Simulation summary

According to r2SCAN+U, tetragonal NaV4O8 [I-4] has a formation energy from the elements of -2.44 eV atom⁻¹. At the r²SCAN level, tetragonal K3VO4 [I-42m] shows a formation energy from the elements of -2.31 eV atom⁻¹. At the r2SCAN+U level, monoclinic Ba2MnF7 [C2/m] shows a largest site-resolved magnetic moment of 3.27 μ_B, a magnetization of 0.00 T and an energy gain of the FM state over the most stable alternative spin configuration of -40 meV per magnetic atom. At the r²SCAN level, trigonal CaAl9Sn5 [P3] shows a net spin moment of 0.00 μB per atom. According to r2SCAN+rVV10, trigonal Zn2ZrS4 [P3m1] has a formation energy from the elements of -1.25 eV atom⁻¹. According to r²SCAN, rhombohedral CsLiMgH4 [R3m] has an atomic volume of 15.0 Å3/atom. At the r²SCAN level, MnFeCoGe [F-43m] shows a net spin moment of 1.01 μB per atom. When it is measured, the saturation moment per atom is 1.052 μB (5 K, SQUID magnetometry). According to r²SCAN, Ti8ReFe7 [Pm-3m] has a bulk modulus B_0 of 209 GPa. At the r2SCAN+DMFT at 600 K with a fixed double counting, paramagnetic level, tetragonal Ca5LaCo6N6 [P-4m2] shows a DMFT-calculated electronic gap of the paramagnet of 0.0 eV, a maximum instantaneous local moment along a single axis (DMFT) of 1.63 μ_B and a largest long-lived local moment along one axis in paramagnetic DMFT of 1.06 μ_B. At the r²SCAN level, AlB2P3 [Imm2] shows a shear modulus of 102 GPa and a Young's modulus of elasticity of 243 GPa. According to r2SCAN+U, tetragonal CrNbO4 [I4_1md] has a calculated density of 5.30 g/cc and a formation energy ΔE_cp relative to the most competing phases of 8 meV/atom. At the r2SCAN+rVV10 level, monoclinic AsSe [C2/m] shows a calculated density of 4.78 g/cc and a cohesive energy per atom of 2.96 eV atom⁻¹. Experimentally, AsSe (monoclinic, P21/c) has a density of 4.811 g/cm³.